B1 CdO (under biaxial strain of -1.5% in the (110) plane) was studied in DFT (PBEsol), where its cell volume per atom equals 12.7 Å^3/atom. When unstrained CdO (Fm-3m) is measured, the volume is 12.95 Å³/atom (diffraction). RbPN2 (Fd-3m) was studied in PET-OMat-S (machine-learned potential), where its compression modulus equals 152 GPa. tetragonal Sc₂TiGeN (P4/mmm) was studied in PET-OMat-S (machine-learned potential), where its cell volume per atom equals 15.8 Å^3/atom. Al3In3SbAs5 (Cm) was studied in DFT (r2SCAN), where its avg. distance from In to its 4 NNs equals 2.710 Å and its avg. distance from Al to its 4 NNs equals 2.553 Å. trigonal HfSn₃S₇Se (P3m1) was studied in hybrid DFT (HSE06), where its calculated energy band gap equals 1.49 eV. Within r2SCAN+D3(BJ)-ATM, monoclinic Na₄AuHCl₂ (P2/m) is found to have a hole effective mass mh* harmonically averaged over directions of 0.494 mₑ. Within HSEsol, orthorhombic MnCd₃O₄ (Pmmm) (cell parameters taken from MgCd₃O₄) is found to have a largest atomic spin magnetic moment of 4.451 μB. Mg3ZnSe3Te (Pm) was studied in hybrid DFT (HSE06), where its ΔHf equals -1.19 eV/atom.